Calculated properties

With MACE-MPA-0 (machine-learned potential), we obtain for cubic Cu<sub>2</sub>O in Pn-3m, no. 224 (+2.4% biaxial strain in the (110) plane, other dimensions held) a lowest optical phonon at the zone centre (negative if imaginary) of 57.96 cm⁻¹.

Calculations on Na8Li6Fe2O9 in P1 with r²SCAN yield a largest spin moment on one atom of 3.520 μB.

With MS2, we obtain for InGaSeTe in Cm (-1.5% biaxial strain in the (100) plane, other dimensions held) a density of states within about 0.4 eV of the Fermi level of 0.389 states/eV per atom.

Calculations on Si2N2O in Cmc21 (+2.4% biaxial strain in the (010) plane, other dimensions held) with GGA-PBEsol yield a hole mass (harmonic mean over directions) of 1.874 m_e, an energy relative to the unstrained cell of 15.54 meV/atom and a mean in-plane stress, positive in tension of 8.878 GPa.

With GGA-PBE, we obtain for hexagonal ordered InGa<sub>0.5</sub>Al<sub>0.5</sub>O<sub>3</sub> in P-6m2, no. 187 a lowest optical phonon at the zone centre (negative if imaginary) of 85.35 cm⁻¹, a mean electronic relative permittivity of 4.287 and a long-wavelength refractive index (mean over directions) of 2.071.

With SevenNet-0 (machine-learned potential), we obtain for cubic ordered Ba<sub>0.5</sub>Ca<sub>0.5</sub>TiO<sub>3</sub> in Fm-3m, no. 225 a volume of 12.5 Å³/atom.

Calculations on SiC in P-6m2 with PBE+D4 yield a formation energy of 0.94 eV/atom. Experiment gives SiC (β, cubic, F-43m) a formation enthalpy of -65 kJ/mol, or -0.337 eV/atom (298 K).

Calculations on CaZn2Sb2 in P-3m1 (at 1 GPa) with r²SCAN yield a change in volume of -1.897 %.

Calculations on a two-dimensional structure of MoSSe with r²SCAN yield an electron affinity of 4.02 eV.

With GGA-PBE, we obtain for trigonal ordered FeSe<sub>0.25</sub>Te<sub>0.75</sub> in P3m1, no. 156 (on the lattice of Mn4SeTe3) a magnetic moment of 0.00 μB/atom.

With GGA-PBEsol, we obtain for tetragonal GaBP<sub>2</sub> in P-4m2, no. 115 a calculated smallest direct gap of 0.625 eV.

With SevenNet-l3i5 (machine-learned potential), we obtain for tetragonal Nb<sub>4</sub>LiO<sub>5</sub>F in P4/mmm, no. 123 a volume of 13.3 Å³/atom.

Calculations on HfSnSe3Te in Cm (+3% biaxial strain in the (100) plane) with GGA-PBEsol yield a density of states within about 0.2 eV of the Fermi level of 0.429 states/eV per atom.

Calculations on L12 SnPt<sub>3</sub> in Pm-3m, no. 221 with r²SCAN yield a volume of 16.4 Å³/atom. As measured, it has a volume of 16.00 Å³/atom (diffraction).

Calculations on tetragonal SnTiPb<sub>2</sub>O<sub>6</sub> in P4/mmm, no. 123 with r2SCANh yield a calculated smallest direct gap of 2.918 eV.

Calculations on hexagonal TaCsSe<sub>3</sub> in P6<sub>3</sub>mc, no. 186 with SevenNet-0 (machine-learned potential) yield a formation energy of -1.01 eV/atom.

Calculations on orthorhombic Ga<sub>2</sub>Ag<sub>3</sub>Fe<sub>3</sub> in Pmmm, no. 47 with GGA-PBE yield a volume of 14.9 Å³/atom.

Calculations on Cs2SiSe3 in C2/m (+5.4% shear strain between [001] and [010]) with PBEsol+D3(BJ) (remark: doubtful: the differences between the cells may be largely numerical noise or rounding) yield an electron effective mass of 1.21 m_e.

Calculations on stannite SnZnCu<sub>2</sub>S<sub>4</sub> with MACE-MPA-0 (machine-learned potential) yield a volume of 20.4 Å³/atom. When SnZnCu2S4 (I-4) is measured, the volume is 20.02 Å³/atom (293 K, diffraction).

Calculations on rhombohedral Hf<sub>2</sub>NP in R-3m, no. 166 (on the lattice of Ti2NP) with GGA-PBE yield a density of states within about 0.2 eV of the Fermi level of 0.233 states/eV per atom and a mean Fermi velocity of 4.978 10⁵ m/s.

Calculations on monoclinic ordered Ge<sub>0.25</sub>Si<sub>0.75</sub> in C2/m, no. 12 with DFT-LDA yield a calculated smallest direct gap of 0.769 eV.

Calculations on trigonal AlMoTi in P3m1, no. 156 with GGA-PBE yield a volume of 16.2 Å³/atom.

With GW (G0W0@PBEsol), we obtain for monoclinic ordered WSe<sub>1.5</sub>Te<sub>0.5</sub> in P2<sub>1</sub>/m, no. 11 a calculated smallest direct gap of 1.244 eV.

With GGA-PBEsol, we obtain for tetragonal CuTa in P4/mmm, no. 123 an elastic constant C33 of 287.5 GPa and an elastic constant C44 of 119.5 GPa.

Calculations on CdHgS2 in P3m1 (-2% uniaxial strain along [11-20]) with DFT-LDA yield a volume of 24.3 Å³/atom.

With GGA-PBEsol, we obtain for monoclinic AlY<sub>3</sub>O<sub>6</sub> in Cm, no. 8 (+2.4% biaxial strain in the (001) plane) an electron effective mass of 0.45 m_e.

Calculations on NbW4GeSi9 in I4mm with MACE-MPA-0 (machine-learned potential) yield a volume of 13.9 Å³/atom.

With GGA-PBE, we obtain for monoclinic ordered Ta<sub>0.5</sub>Nb<sub>0.5</sub>N in Pm, no. 6 (+2% biaxial strain in the (001) plane) a calculated band gap of 0.00 eV.

Calculations on monoclinic Mo<sub>2</sub>WHfN<sub>4</sub> in P2/m, no. 10 with PET-OMat-S (machine-learned potential) yield a lowest optical phonon at the zone centre (negative if imaginary) of -126.6 cm⁻¹.

With r²SCAN, we obtain for zinc-blende AlAs in F-43m (+1.5% uniaxial strain along [001]) an energy relative to the unstrained cell of 1.316 meV/atom and a uniaxial stress, positive in tension of 1.266 GPa.

With DFT-LDA, we obtain for rock salt SnS a shear modulus (Hill average) of 35.04 GPa, a Young's modulus (Hill average) of 89.30 GPa, an elastic constant C11 of 167.7 GPa, an elastic constant C12 of 15.07 GPa, an elastic constant C44 of 19.54 GPa and a Poisson's ratio (Hill average) of 0.274. As measured, SnS (Pnma) has a shear modulus of 23.11 GPa (polycrystal, 97% dense, ultrasonic speeds), a Young's modulus of 39.6 GPa (ultrasonic pulse echo) and a Poisson's ratio of 0.37 (ultrasonic pulse echo).

Calculations on Ga3AuSm in I-4m2 with MACE-MPA-0 (machine-learned potential) yield a lowest optical phonon at the zone centre (negative if imaginary) of -26.23 cm⁻¹.